Computed values

O<sub>9</sub>Sr<sub>3</sub>Ta<sub>2</sub>Ti in P-3m1
functional: HSE06
elastic constant C33: 296.7 GPa
elastic constant C44: 117.3 GPa
Poisson's ratio (Hill average): 0.281
longitudinal speed of sound in a polycrystal: 6.712 km/s
transverse speed of sound in a polycrystal: 3.704 km/s
elastic Debye temperature: 527.0 K

COTe in R3m, at a pressure of 1 GPa
functional: HSE06+D3
theoretical smallest direct gap: 3.828 eV
hole mass (harmonic mean over directions): 1.317 m_e

ordered Ta<sub>0.5</sub>Nb<sub>1.5</sub>CN in P3m1
functional: r²SCAN+rVV10
formation energy: -0.86 eV per atom

TlZn2I5 in C2, at the lattice parameters of CsZn2I5
functional: r2SCAN
remark: doubtful
electron effective mass: 0.80 electron masses

CaK<sub>2</sub>Se<sub>4</sub>Ti in P1
functional: PET-OMat-S (machine-learned potential)
volume: 27.9 Å³ per atom

manganese mononitride (MnN) in I4/mmm, (001) biaxial strain, ε = +1%
functional: HSE06
density of states within about 0.4 eV of the Fermi level: 0.203 states/eV per atom
largest spin moment on one atom: 3.579 μB
observed: unstrained MnN (θ, tetragonally distorted rocksalt, I4/mmm): ordered moment 3.3 μB (for Mn, 298 K, neutron powder diffraction)

CH<sub>4</sub>N<sub>2</sub>Se in P2<sub>1</sub>2<sub>1</sub>2, at a pressure of 3 GPa
functional: PET-OMat-S+D3(BJ) (machine-learned potential)
volume: 9.8 Å³ per atom

perovskite magnesium metagermanate in Pnma
functional: MACE-MPA-0+D3(BJ) (machine-learned potential)
lowest optical phonon at the zone centre (negative if imaginary): -38.26 cm⁻¹

MoNi<sub>3</sub> in Pmmn
functional: r2SCAN
reflectance at 589 nm: 64.27 %
refractive index at 589 nm: 4.895
extinction coefficient at 589 nm: 4.477
refractive index at 193 nm: 0.989
extinction coefficient at 193 nm: 2.108

InAlP2 in P-4m2, at 2 GPa
functional: PBEsol
electron effective mass: 0.33 electron masses

Sn2PtS6 in P-3m1
functional: PET-OMat-S+D3(BJ) (machine-learned potential)
remark: without LO-TO splitting
highest zone-center phonon: 360 cm⁻¹

CoFePd<sub>6</sub> in P4/mmm, (001) biaxial strain, ε = -1.5%
functional: HSE06
magnetic moment: 0.98 μB per atom

C<sub>9</sub>H<sub>5</sub>N in P-1, at a pressure of 1.5 GPa
functional: r²SCAN+rVV10
volume: 9.7 Å³ per atom
observed: C9H5N (P-1) at ambient pressure: volume 11.28 Å³/atom (120 K, diffraction)

Si3GeSn2 in P3m1, -3% biaxial strain in the (0001) plane
functional: HSE06
theoretical band gap: 0.00 eV

CuMg<sub>2</sub>O<sub>6</sub>Rh in R3, +1% uniaxial strain parallel to [11-20]
functional: r2SCAN
energy relative to the unstrained cell: 0.577 meV/atom
uniaxial stress, positive in tension: 1.975 GPa

Co<sub>2</sub>Pt in Cmcm, -2.4% uniaxial strain parallel to [100]
functional: LDA
energy relative to the unstrained cell: 5.570 meV/atom
uniaxial stress, positive in tension: -6.405 GPa

Mg6S5Te in C2
functional: r2SCAN
formation energy: -1.54 eV per atom

AgF<sub>2</sub>H in R-3m, (0001) biaxial strain, ε = +1%
functional: LDA
remark: doubtful
hole mass (harmonic mean over directions): 4.705 m_e

Ag2ZnSiSSe3 in Cm, +2.4% biaxial strain in the (001) plane, other dimensions held
functional: PET-OMAD-S (machine-learned potential)
energy relative to the unstrained cell: 10.08 meV/atom
mean in-plane stress, positive in tension: 2.829 GPa

NbI5 in P-1, at 2 GPa
functional: PET-OMat-S+D3(BJ) (machine-learned potential)
volume: 33.4 Å³ per atom
observed: NbI5 (P-1) at ambient pressure: volume 37.95 Å³/atom (diffraction)

CoFeNi<sub>10</sub>Pd<sub>4</sub> in C2/m
functional: HSE06
density of states within about 0.4 eV of the Fermi level: 0.330 states/eV per atom
spin polarisation near the Fermi level: -37.65 %
largest spin moment on one atom: 3.376 μB

Al<sub>3</sub>B<sub>2</sub>Sb<sub>5</sub> in I-4m2, (001) biaxial strain, ε = -3%
functional: HSE06
theoretical smallest direct gap: 0.802 eV
energy relative to the unstrained cell: 17.89 meV/atom
mean in-plane stress, positive in tension: -4.115 GPa

WO2F2 in Cmcm
functional: r²SCAN+rVV10
remark: doubtful: two programs disagree under rev-vdW-DF2
theoretical band gap: 2.97 eV

Se<sub>2</sub>TeZr in Pm
functional: rev-vdW-DF2
formation energy: -0.95 eV per atom

Bi<sub>3</sub>S<sub>9</sub>Sb<sub>2</sub>Sc in P3m1
functional: r²SCAN+D3(BJ)
electron effective mass: 0.27 electron masses

NbS<sub>6</sub>Se<sub>4</sub>Sn<sub>4</sub> in P3m1
functional: r²SCAN+D3(BJ)
volume: 23.5 Å³ per atom

ordered YAgSe<sub>0.75</sub>S<sub>0.25</sub>Te in Pm
functional: r2SCAN
electron effective mass: 0.60 electron masses

BrF<sub>2</sub>I<sub>3</sub>Rb<sub>2</sub> in Cmcm, Amm2 ordering, 50% unlike pairs
functional: PBEsol
formation energy: -1.47 eV per atom

FeMn<sub>4</sub>Pd<sub>4</sub>Pt in P4mm
functional: HSE06
remark: not the ground state
formation energy: -0.53 eV per atom

CuNiO<sub>3</sub>SeSr<sub>2</sub> in P4/nmm
functional: PBEsol
magnetic moment: 0.14 μB per atom

Ga<sub>4</sub>NP<sub>2</sub>Sb in Pm
functional: LDA
remark: doubtful: it includes the strain energy of another functional's geometry
formation energy: -0.19 eV per atom

AsLaPd in P-6m2
functional: PBEsol
lowest optical phonon at the zone centre (negative if imaginary): 32.59 cm⁻¹